DFT results

compound; symmetry; case; theory; V/N [Å^3/atom]; observed
Cu4P; I4/m; -; SOGGA; 11.4; -
FrInTe2; P63/mmc; -; LDA; 35.9; -
RuGa₂; Fddd, #70; +1% biaxial strain in the (100) plane; PBEsol; 14.0; -
hafnon (hafnium silicate); -; -; HSE06; 10.8; volume = 10.73 Å³/atom (diffraction)
MnCoRuSn; Pmmm, #47; -; PBEsol; 13.9; -
PbCd₃Se₃Te; Pmm2, #25; -3% biaxial strain in the (010) plane; r2SCAN; 32.3; -
Sc₂Co₃Ga; R3̄m, #166; -1% uniaxial strain along [1-100]; r2SCAN; 13.8; -
cubic indium phosphide; F4̄3m, #216; +2% biaxial strain in the (110) plane; LDA+SOC; 25.4; unstrained InP (F-43m): volume = 25.41 Å³/atom (diffraction)